DFT results

Fe$_{2}$Co$_{5}$Cu$_{3}$ in P3m1
functional: PBEsol
formation energy: 0.07 eV atom⁻¹

MnFe3 in P4/mmm
functional: rSCAN
net magnetization: 2.71 μ_B/atom

Ga$_{3}$N$_{2}$P in P3m1, (0001) plane strained biaxially by +2.4%
functional: r²SCAN
calculated E$_{gap}$: 0.00 eV

FeCo$_{3}$ in Cmmm, uniaxial strain ε = +2.25% along [001]
functional: BLYP
average volume per atom: 11.7 Å^3/atom

CuMn$_{2}$BiSe$_{4}$ in Cm, uniaxial strain ε = +1% along [010]
functional: PET-OMat-S (machine-learned potential)
average volume per atom: 26.8 Å^3/atom

BiFeO$_{3}$ (BFO) in R3m
functional: PBEsol
remark: doubtful
average volume per atom: 11.8 Å^3/atom
experiment: BiFeO3 (R3c): volume = 12.36 Å³/atom (296 K, diffraction)

Co$_{4}$Ni$_{3}$Cu in Pmmm, at a pressure of 2 GPa
functional: LDA
average DOS within approximately ±0.2 eV of the Fermi level: 1.247 states/eV per atom
electron spin polarization in an energy window around E$_{F}$: -69.71 %
largest local magnetic moment (spin contribution): 1.540 Bohr magnetons

CoPt$_{2}$Ni$_{2}$Si$_{4}$ in P3m1, uniaxial strain ε = +0.5% along [0001]
functional: PBEsol
average volume per atom: 13.8 Å^3/atom

delta′-LiAl$_{3}$, uniaxial strain ε = +1.5% along [111]
functional: LDA
average DOS within approximately ±0.2 eV of the Fermi level: 0.310 states/eV per atom
mean Fermi speed: 11.96 10⁵ m/s
E$_{strained}$ − E$_{unstrained}$: 0.976 meV atom⁻¹
σ$_{uniaxial}$ (tensile > 0): 1.485 GPa

GeIn$_{2}$S$_{2}$Te$_{2}$ in I$\bar{4}$m2
functional: vdW-DF-cx
average DOS within approximately ±0.2 eV of the Fermi level: 0.331 states/eV per atom

FeCoPt$_{2}$ in Fm$\bar{3}$m
functional: MACE-MPA-0 (machine-learned potential)
remark: not the ground state
wavenumber of the lowest-lying optical phonon at the Brillouin zone centre (negative if imaginary): 81.94 cm-1

DyNbO$_{4}$ (dysprosium orthoniobate) in I4$_{1}$/amd
functional: PBEsol
formation energy: -3.09 eV atom⁻¹

AlP$_{3}$N$_{4}$ in P$\bar{6}$m2
functional: PBE+D3
average DOS within approximately ±0.2 eV of the Fermi level: 0.257 states/eV per atom

orthorhombic dinickel silicide, +3% biaxial strain parallel to (001), zero out-of-plane strain
functional: PBEsol
average nearest-neighbor distance: 2.327 angstrom
minimum distance from Si to its nearest neighbors: 2.300 angstrom
first-shell Si bond distance (max.): 2.785 angstrom

W2MoSnS8 in P-6m2
functional: rev-vdW-DF2
formation energy: -0.71 eV atom⁻¹

Pb3HgTaP4 in P-43m, at 8 GPa
functional: r²SCAN
calculated E$_{gap}$: 0.00 eV